- Fe2CoPt2Ir3 (Pmm2, #25): PET-OMat-S (machine-learned potential) atomic volume 13.7 Å3/atom
- AuCu3-type LuGa3: rev-vdW-DF2 near-Fermi-level density of states (DOS, window half-width ≈ 0.2 eV) 0.375 states/eV per atom, average band velocity magnitude at EF 8.093 10⁵ m/s, GH 38.46 GPa, Hill Young's modulus EH 97.37 GPa, elastic modulus C11 118.7 GPa, elastic modulus C12 44.65 GPa
- ZrCd2 (I4/mmm): PET-OMAD-S (machine-learned potential) frequency of the lowest Γ-point optical mode (negative values denote imaginary frequencies) 97.21 cm-1
- GaBP2 (P3m1, #156): DFT (PBEsol) (remark: without LO-TO splitting) highest Γ-point phonon frequency 707 cm-1
- HfNb2C2Si (P3m1, #156): LDA+SOC near-Fermi-level density of states (DOS, window half-width ≈ 0.2 eV) 0.448 states/eV per atom
- AlBP2 (P-3m1, #164), at a pressure of 4 GPa: PBE+D3(BJ) length of lattice vector a 3.208 Å, length of lattice vector c 12.28 Å, D_calc 3.028 g/cm³, ⟨dNN⟩ 2.083 Å, shortest center-to-vertex distance in the B coordination polyhedron 1.911 Å, longest B–X distance (X = first-shell neighbor) 1.911 Å
- PbMg5S2Se4 (Cm, #8): DFT (PBEsol) electron effective mass 0.68 m0
- Ag4CuAuIn2 (Pmm2, #25): DFT (PBE) formation energy -0.04 eV per atom
- dhcp Al, P63/mmc symmetry prior to optimization: r2SCAN meta-GGA atomic volume 15.9 Å3/atom; vs lab value: Al (Fm-3m): volume 16.60 Å³/atom (diffraction)
- FeSe (Fm-3m), at 3 GPa: SevenNet-0 (machine-learned potential) elastic modulus C11 145.9 GPa, elastic modulus C12 30.46 GPa, elastic modulus C44 -14.70 GPa
- HfMoN2 (Pmmn, #59): r2SCAN meta-GGA near-Fermi-level density of states (DOS, window half-width ≈ 0.2 eV) 0.137 states/eV per atom
- CrIr3B4 (P6_3/m, #176): DFT (PBE) length of lattice vector a 7.492 Å, length of lattice vector c 3.450 Å
- TiPdGe (P4/nmm): DFT (PBEsol) atomic volume 15.5 Å3/atom; vs lab value: TiPdGe (P-62m): volume 15.52 Å³/atom (293 K, diffraction)
- VCo3GeSi3 (R3, #146): MACE-MPA-0 (machine-learned potential) elastic modulus C44 92.26 GPa
- MnTe (P6_3/mmc, #194): r2SCAN meta-GGA calculated energy band gap 0.20 eV; vs lab value: optical gap 1.3 eV (NiAs type, bulk, p-d transition)
- Pd4GeSi (Pmc2_1, #26): DFT (PBEsol) atomic volume 14.4 Å3/atom